Within MVS, Ni1 V1(0 0 1) surface in P4/nmm, tetragonal (10.8 Å thick) is found to have a density of states within about 0.2 eV of the Fermi level of 0.877 states/eV per atom, a spin polarisation near the Fermi level of 26.78 % and a largest spin moment on one atom of 1.585 μB.

Within HSE12s, a sheet of Ga2Se5 in C2/m (1 layer) is found to have a calculated band gap of 2.30 eV.

Within LDA, Cd substituting for Ti in Ti2Ag in I4/mmm (10% Cd) is found to have a density of states within about 0.4 eV of the Fermi level of 0.841 states/eV per atom.

B1 In1 N1 P1(0 1 0) surface in Cm, monoclinic (6.0 Å thick) was studied in HSE06, where its ionization energy equals 5.27 eV.

Within LDA, Al2 Ir3 Mo1(1 1 0) surface in P4/mmm, tetragonal (4.1 Å thick) (remark: doubtful: it includes the strain energy of another functional's geometry) is found to have a surface energy of 2.98 J/m².

Within r²SCAN, Ni2 Si2 Zr1 in I4/mmm, tetragonal is found to have a density of states within about 0.4 eV of the Fermi level of 0.583 states/eV per atom.

Within HSEsol, Ag2 Li1 S3 Se1 V1 in Cm, monoclinic is found to have a calculated band gap of 1.55 eV.

Pt2 Ru5 in Immm, orthorhombic was studied in vdW-DF3-opt2, where its density of states within about 0.2 eV of the Fermi level equals 1.052 states/eV per atom.

Within HSE06, V_{Zn}^0 (next to 4 Pt and 4 Zn) in La2 Pt5 Zn5 in Pmmm, orthorhombic (calculated in a cell of 24 atoms) is found to have a density of states within about 0.4 eV of the Fermi level of 0.366 states/eV per atom.

O7 Si2 Ti1 Y1 in C2, monoclinic was studied in HSE06 (remark: doubtful), where its calculated widest gap near the Fermi level equals 3.268 eV.

Lu_{Y} in Au3 Pt2 Y3 in P31m, trigonal (1 in every 9 substituted) was studied in PBEsol+SOC, where its density of states within about 0.4 eV of the Fermi level equals 0.557 states/eV per atom.

The (001) surface of CoNi2 in Immm (11.0 Å film) was studied in GGA-PBEsol, where its magnetic moment equals 1.02 μB per atom.

As measured, ZnO2 (Pa-3) has a band gap of 4.5 eV (nanostructure, optical measurement). Within r2SCAN+rVV10, ZnO2 (zinc peroxide) in Pa-3, cubic is found to have a calculated widest gap near the Fermi level of 2.893 eV and a calculated gap between filled and empty levels of 2.893 eV.

Within r²SCAN, Al1 Mg2 Zn3 in R-3m, rhombohedral is found to have a lattice constant a of 5.205 Å and a lattice constant c of 12.75 Å.

Within vdW-DF-C09, Mo1 Ni5(1 0 0) surface in Cmmm, orthorhombic (7.1 Å thick) is found to have a work function of 4.45 eV.

Co3 Ir2 Rh1(11-20) surface in P3m1, trigonal (3.9 Å thick) was studied in vdW-DF-C09 (remark: doubtful: it includes the strain energy of another functional's geometry), where its surface energy equals 3.32 J/m².

Within MS-B86bl, Al1 O4 W1 in Cmmm, orthorhombic (remark: doubtful: the average over energy may be far from the value at the Fermi level itself, and can even change the other way) is found to have a density of states within about 0.4 eV of the Fermi level of 0.188 states/eV per atom.

Cd1 Pb1 Sn1 Te3(1 0 0) surface in Imm2, orthorhombic (4.4 Å thick) was studied in HSEsol+SOC (remark: doubtful: the k-points may have missed a band edge, or a crossing of bands), where its calculated smallest direct gap equals 1.428 eV.

Within GGA-PBEsol, Ba1 Ca1 Sn2 Zn2 in Cm, monoclinic (remark: doubtful: the cell and its end members may not have kept one structure) is found to have an energy of mixing from CaZnSn and BaZnSn in the P63mc structure of 1.633 meV/atom.

Within r²SCAN, V_{Sn}^0 (site 2 of 2) in Ca9 O2 Sn3 in P-3m1, trigonal (calculated in a cell of 28 atoms) is found to have a calculated gap between filled and empty levels of 0.000 eV.

Co1 Mo15 in Pm-3m, cubic was studied in r²SCAN, where its density of states within about 0.4 eV of the Fermi level equals 0.675 states/eV per atom, its spin polarisation near the Fermi level equals 6.35 % and its largest spin moment on one atom equals 1.892 μB.

Within r²SCAN, B2 C1 S3 Zr6(1 0 0) surface in C2/m, monoclinic (15.0 Å thick) is found to have a mean distance to the nearest neighbour of 2.406 Å, a distance between the film's outermost nuclei of 13.10 Å and a shortest distance between two atoms of 2.255 Å.

Pd1 Sc1 Y1(10-10) surface in P-62m, hexagonal (18.3 Å thick) was studied in r2SCAN-L, where its work function equals 2.80 eV.

Within MACE-MPA-0 (machine-learned potential), Bi_{Zr} (site 2 of 2) in Ga1 N2 S1 Zr4 in P-6m2, hexagonal (1 in every 16 substituted) is found to have a substitution energy of 3.20 eV.

Within HISS, the (010) surface of HfZrGe2 in Pmc21 (10.7 Å film) is found to have a density of states within about 0.2 eV of the Fermi level of 0.486 states/eV per atom.

P_{S} in ZnGa2S4 (zinc thiogallate) in P-42m, tetragonal (1 in every 16 substituted) was studied in HSE06, where its substitution energy equals 2.04 eV.

Within OFR2, Bi substituting for Hf in HfAt4 in P-1 (1 in 6) is found to have a calculated widest gap near the Fermi level of 1.714 eV and a calculated gap between filled and empty levels of 0.000 eV.

Ga4 Mn5 V1(1 1 0) surface in P4/mmm, tetragonal (4.0 Å thick) was studied in GGA-PBEsol (remark: doubtful), where its work function equals 4.67 eV.

Ca1 P1 Pt1(0 0 1) surface in P213, cubic (9.3 Å thick) was studied in r2SCAN+SOC, where its density of states within about 0.2 eV of the Fermi level equals 0.344 states/eV per atom.

SrPdIn in Pnma was studied in GGA-PBEsol, where its volume equals 24.1 Å³ per atom.

A (100) film of CaZn2GaAl (about 10 Å thick ({100} on the underlying tetragonal axes), with Sn for the outermost Al) was studied in LDA, where its work function equals 3.89 eV.

Within LDA, a neutral Au vacancy in ScAu2Al in Fm-3m (32-atom cell) is found to have a density of states within about 0.4 eV of the Fermi level of 0.455 states/eV per atom.